First-principles data

MgMn4O6 [P-1, #2], Fe dopant on a Mn site (Fe_Mn) (site 1 of 2), 1 in every 12 substituted
functional: HSE06
calculated widest gap near the Fermi level: 1.639 eV
calculated gap between filled and empty levels: 1.639 eV
net spin moment of the cell: 5 μB
largest spin moment on one atom: 3.893 μB

In5P2As2Sb (100) [I-4m2, #119], 8.6-Å-thick slab
functional: revTPSS
electron affinity: 3.85 eV

vacancy-ordered double perovskite Rb2PtCl6 [Fm-3m]
functional: MACE-MPA-0 (machine-learned potential)
volume: 30.9 Å³/atom
experiment: volume = 26.82 Å³/atom (diffraction)

ordered SnSe0.5Te0.5 [C2/m, #12], free-standing 2D crystal, thickness of 2 layers
functional: LDA
electron affinity: 3.90 eV